compound, space group, system, method, result, experimental value
Ti2CN, P4/mmm, -, GGA-PBE, DOS at E_F 0.320 states/eV per atom; Fermi velocity averaged over the Fermi surface 5.940 10⁵ m/s, -
Na₂TaNbO₆, P4/m, -, HSE06@PBE, calculated minimum direct energy gap 4.098 eV, -
Sn2GeSi, P-4m2, +1% biaxial strain in the (001) plane, GFN1-xTB (tight binding), ΔE vs. the undeformed cell 1.215 meV atom⁻¹; mean in-plane stress (negative in compression) 0.722 GPa, -
Pb2SeS, P4/mmm, -, GGA-PBE, lattice parameter a 4.327 Å; unit-cell edge length c 6.114 Å; ρ 7.622 g/cm^3; average nearest-neighbor distance 3.057 Å; minimum first-shell coordination distance d_min of S 3.057 Å; maximum first-shell S–neighbour separation r_max 3.060 Å, -
CuAlC₂O₆, R3̄, +1.5% biaxial strain in the (0001) plane, HSE03, calculated minimum direct energy gap 3.247 eV, -
TaVN₂, Imm2, -, MACE-MPA-0 (machine-learned potential), atomic volume 9.9 Å3/atom, -
yttrium orthoaluminate, R3̄c, -3.6% uniaxial strain along [0001], GGA-PBE, ΔE vs. the undeformed cell 14.05 meV atom⁻¹; uniaxial normal stress (compression negative) -12.23 GPa, -
zinc-blende BP, F-43m, -3% biaxial strain in the (001) plane, GW (G0W0@PBE), calculated minimum direct energy gap 4.178 eV, "BP (F-43m): smallest direct gap 4.25 eV (film, photo- and electroreflectance)"